Simulation summary

Formula; Space group; Case; expt.; Method; Atomic volume [A^3/atom]
GeSi2N4; P-3m1; -; -; r²SCAN+rVV10; 9.9
CrCl2; Pnnm; -; volume 22.88 Å³/atom (diffraction); r²SCAN+rVV10; 22.1
Mn2PtAl; Cmcm; -; -; r²SCAN; 14.4
CoPd3Zn4; I4/mmm; -; -; r²SCAN; 13.6
Na4Mg4Pb3; Pmmm; -; -; r²SCAN; 27.7
NiHfTe4; P63/mmc; -; -; r²SCAN+rVV10; 27.3
YV6W; I4/mmm; -; -; r²SCAN; 15.7
YInW2N6; P2_1/m; -; -; r²SCAN+rVV10; 13.5
Ni2VGa; Fm-3m; -; volume 12.23 Å³/atom (diffraction); r²SCAN; 11.8
WReC; P63mc; -; -; r²SCAN; 12.0
PtGeO3; Pmma; NSP calculation; -; r²SCAN; 13.1
Ir4Ge3; Cmcm; -; -; r²SCAN; 15.9